DFT-PBEsol gives arsenic-site phosphorus (P_As) (next to 3 Al and 1 In) in InAl2As3 [C222, no. 21] (on 1 of 12 sublattice sites) a lattice parameter along the a axis of 5.797 angstrom, a unit-cell parameter b of 17.34 angstrom, a lattice parameter c of 5.795 angstrom, an average of the 4 shortest interatomic distances from the doping site of 2.441 angstrom and a change in average atomic volume of -0.922 %.
DFT-PBE predicts that selenium-site antimony (Sb_Se) in rock-salt SnSe (6.25% Sb substitution) (remark: doubtful: the k-mesh, or the interpolation on it, may be too coarse) has a lattice parameter along the a axis of 6.052 angstrom, an average of the 6 shortest interatomic distances from the doping site of 3.031 angstrom and a change in average atomic volume of 0.241 %.
DFT-PBE predicts that ordered Ba0.5Ca0.5Al4 [Cmmm, no. 65] has a lattice parameter along the a axis of 6.306 angstrom, a unit-cell parameter b of 11.30 angstrom and a lattice parameter c of 6.312 angstrom.
DFT-PBEsol predicts that nitrogen-site oxygen (O_N) (next to 3 Ge) in ordered Ge2.5Si0.5N4 [I-4, no. 82] (on 1 of 16 sublattice sites) has a lattice parameter along the a axis of 6.846 angstrom, a lattice parameter c of 6.670 angstrom, an average of the 3 shortest interatomic distances from the doping site of 1.928 angstrom and a change in average atomic volume of 1.475 %.
PBE+D3(BJ) predicts that vanadium-site iron (Fe_V) in MoVS3Se [P3m1, no. 156] (on 1 of 4 sublattice sites) has a lattice parameter along the a axis of 3.158 angstrom, a lattice parameter c of 11.93 angstrom, an average of the 6 shortest interatomic distances from the doping site of 2.291 angstrom and a change in average atomic volume of -1.335 %.
DFT-PBEsol gives TaNbN2 [Imm2] a lattice parameter along the a axis of 2.885 angstrom, a unit-cell parameter b of 2.887 angstrom, a lattice parameter c of 10.22 angstrom, a ρ_calc of 11.78 g/cm3, a mean nearest-neighbour distance of 2.206 angstrom and a minimum atomic pair distance r_min of 2.200 angstrom.
DFT-PBEsol gives selenium-site antimony (Sb_Se) in PdSe2 [Pa-3, no. 205] (3.12% Sb substitution) a lattice parameter along the a axis of 6.162 angstrom, an average of the 4 shortest interatomic distances from the doping site of 2.635 angstrom and a change in average atomic volume of 0.564 %.
DFT-r2SCAN gives hafnium-site zirconium (Zr_Hf) in Hf2CN [R-3m, no. 166] (on 1 of 14 sublattice sites) a lattice parameter along the a axis of 3.238 angstrom, a lattice parameter c of 15.89 angstrom, an average of the 6 shortest interatomic distances from the doping site of 2.316 angstrom and a change in average atomic volume of 0.367 %.
DFT-PBEsol gives ordered Sn0.5Ge0.25Si0.25 [R3m, no. 160] a lattice parameter along the a axis of 4.278 angstrom and a lattice parameter c of 21.01 angstrom.
DFT-PBEsol predicts that Pb substituting for Na in rock-salt NaBr [Fm-3m] (1 in 16) has a lattice parameter along the a axis of 5.998 angstrom, an average of the 6 shortest interatomic distances from the doping site of 3.127 angstrom and a change in average atomic volume of 3.435 %.
DFT-r2SCAN gives tellurium-site antimony (Sb_Te) in ordered Cd0.5Hg0.5Te [P-4m2, no. 115] (on 1 of 16 sublattice sites) a lattice parameter along the a axis of 4.637 angstrom, a lattice parameter c of 6.559 angstrom, an average of the 4 shortest interatomic distances from the doping site of 2.740 angstrom and a change in average atomic volume of -0.371 %.
DFT-r2SCAN predicts that germanium-site gallium (Ga_Ge) (site 1 of 2) in SnGe2SeTe2 [Cm, no. 8] (on 1 of 8 sublattice sites) has a lattice parameter along the a axis of 7.262 angstrom, a unit-cell parameter b of 4.182 angstrom, a lattice parameter c of 10.94 angstrom, an average of the 6 shortest interatomic distances from the doping site of 3.027 angstrom and a change in average atomic volume of -2.413 %.
DFT-PBE predicts that K substituting for Na in NaCu3TiSe4 [P-43m] (1 in 4) has a lattice parameter along the a axis of 5.964 angstrom, an average of the 4 shortest interatomic distances from the doping site of 2.908 angstrom and a change in average atomic volume of 2.419 %.
DFT-PBE gives rock-salt HfN [Fm-3m] a lattice parameter along the a axis of 4.543 angstrom, a ρ_calc of 13.63 g/cm3, a mean nearest-neighbour distance of 2.272 angstrom and a minimum atomic pair distance r_min of 2.272 angstrom. Measurements on HfN (Fm-3m) find a = 4.52 Å (experimental value quoted from Structure Reports) and a density of 13.8 g/cm³ (cubic, 298 K).
DFT-r2SCAN gives silver-site indium (In_Ag) (next to 9 Ag and 3 Al) in Ag4Al [R-3m, no. 166] (6.25% In substitution) a lattice parameter along the a axis of 2.915 angstrom, a lattice parameter c of 35.13 angstrom, an average of the 12 shortest interatomic distances from the doping site of 2.927 angstrom and a change in average atomic volume of 1.873 %.
DFT-PBE gives Mg3BN3 [P63/mmc, no. 194] a lattice parameter along the a axis of 3.563 angstrom and a lattice parameter c of 16.14 angstrom. In experiments on it, a = 3.545, c = 16.035 Å (diffraction).